At the GGA-PBEsol level, GeSi5N8 in R-3m (+0.75% biaxial strain in the (0001) plane) shows a V/N of 8.7 Å³/atom.

According to PET-MAD-S 1.6 (machine-learned potential), PbInI3 in Cmcm, orthorhombic has an incompressibility of 18 GPa.

At the SevenNet-l3i5 (machine-learned potential) level, SnHfCaSrO6 in F-43m, cubic shows a V/N of 13.8 Å³/atom.

At the GGA-PBEsol level, Li2O in Fm-3m, cubic shows a volumetric mass density of 2.058 g/cm3, a mean nearest-neighbor separation of 1.986 Å, a lattice parameter a of 4.585 Å and an avg. NN distance at the Li site (4 neighbors) of 1.986 Å. Experimentally, it has a density of 2.02 g/cm³ and a = 4.628 Å (antifluorite).

At the r²SCAN level, Ga2InN3 in P63mc (remark: doubtful: it includes the strain energy of another functional's geometry) shows a formation energy per atom of -0.39 eV atom⁻¹.

At the MACE-MPA-0 (machine-learned potential) level, RbBr in F-43m shows a V/N of 58.5 Å³/atom. Experimentally, RbBr (Fm-3m) has a volume of 40.65 Å³/atom (diffraction).

According to PET-OMat-S (machine-learned potential), body-centered tetragonal In has a V/N of 27.5 Å³/atom. Experimentally, it has a volume of 26.14 Å³/atom (diffraction).

At the GGA-PBE level, Ga3PAs2 in P3m1, trigonal (17% unlike-species pairs, P3m1 ordering) shows a V/N of 22.7 Å³/atom.

At the revPBE level, CrN in Fm-3m, cubic (lattice parameters set to NbN values) (remark: doubtful) shows a N(E) within ~0.2 eV of E_F of 0.595 states/eV per atom.

At the GGA-PBE level, GaAlHf4 in P4/nbm, tetragonal shows a formation energy per atom of -0.33 eV atom⁻¹.

At the GGA-PBE level, Mo2Ti2C3Si in P63/mmc, hexagonal ((0001)-plane biaxial strain: -2.4%, cell clamped out of plane) shows a mean nearest-neighbor separation of 2.167 Å, a shortest bond length from Ti to its first coordination sphere of 2.056 Å and a longest Ti bond length in the first coordination shell of 2.056 Å.

According to GGA-PBE, Cu2Al3Co in P4mm, tetragonal (at a pressure of 1.5 GPa) has a N(E) within ~0.2 eV of E_F of 0.474 states/eV per atom.

At the rVV10 level, RuTiPb2O6 in P4/mmm, tetragonal (remark: doubtful) shows a max. atomic spin moment m_s of 0.526 μ_B.

According to WC, YEuN2 in P-6m2, hexagonal (at a pressure of 5 GPa) has a total magnetic moment per atom of 1.50 Bohr magnetons per atom.

At the GGA-PBEsol level, AlHf3C in Pm-3m, cubic shows a V/N of 17.4 Å³/atom.

At the r²SCAN+rVV10 level, CoPt in Pm-3m (remark: doubtful) shows a ⟨v_F⟩ of 4.446 10⁵ m/s.

According to PW91, FeB-type TiSi in Pnma has a N(E) within ~0.2 eV of E_F of 0.314 states/eV per atom.

According to GGA-PBEsol, Cu3HgMgS5 in R3m, rhombohedral has a formation energy per atom of -0.38 eV atom⁻¹.

At the MACE-MPA-0 (machine-learned potential) level, L12 FeNi3 in Pm-3m shows an incompressibility of 212 GPa.

At the GGA-PBEsol level, LiSbCr4O8 in Imm2, orthorhombic (remark: doubtful: differences from other cells or methods may come from unequal k-meshes, smearings or other settings) shows a max. atomic spin moment m_s of 2.290 μ_B.

According to GGA-PBEsol, FeB in Pnma (-0.5% biaxial strain in the (001) plane) has a V/N of 7.7 Å³/atom. In the lab, unstrained FeB (Pnma) shows a volume of 8.23 Å³/atom (300 K, diffraction).

According to DFT-LDA, NiCaGeH in P4/nmm, tetragonal (+1% (100) biaxial strain) has a calculated VBM–CBM gap of 0.00 eV.

According to GGA-PBEsol, ZnCs3Cl5 in I4/mcm, tetragonal (uniaxially strained by +1% along [100]) has a c-axis lattice parameter of 14.29 Å, a volumetric mass density of 3.547 g/cm3, a mean nearest-neighbor separation of 2.782 Å, a shortest bond length from Cs to its first coordination sphere of 3.386 Å, a longest Cs bond length in the first coordination shell of 3.807 Å and a mean ε_trans of -0.293 %. When unstrained ZnCs3Cl5 (I4/mcm) is measured, a = 9.242, c = 14.493 Å (292 K, diffraction).

According to r²SCAN, Ga2InP3 in I-4m2, tetragonal (uniaxially strained by -3.6% along [100]) has a V/N of 21.6 Å³/atom.

According to PET-MAD-S 1.6 (machine-learned potential), ZrPbO3 in Amm2, orthorhombic (+3% (100) biaxial strain) (remark: without LO-TO splitting) has a top zone-centre optical mode of 554 1/cm.

At the PBEsol+U level, Ir2LiNaO4 in P2/m, monoclinic (remark: doubtful) shows a conduction-band effective mass of 1.11 mₑ.

According to DFT-LDA, GeSi3 in C2/m, monoclinic has a lowest zone-center optical phonon frequency (negative if imaginary) of 93.85 1/cm.

According to HSE03, ε-HFeO2 in Pmn21, orthorhombic has a total magnetic moment per atom of 1.25 Bohr magnetons per atom.

At the SevenNet-l3i5 (machine-learned potential) level, Pt2CoRh in C2/m, monoclinic (uniaxially strained by -2% along [001]) shows a V/N of 14.4 Å³/atom.

At the GGA-PBEsol level, TiCe2O6 in P-3m1, trigonal (remark: without LO-TO splitting) shows a top zone-centre optical mode of 591 1/cm.

According to BLYP, NiCo3Si8 in Pm-3m, cubic has a N(E) within ~0.4 eV of E_F of 0.306 states/eV per atom.

According to vdW-DF-cx, Pb3GeSe4 in Cm, monoclinic (at a pressure of 3 GPa) has a hole effective mass (harmonic mean over directions) of 0.288 mₑ.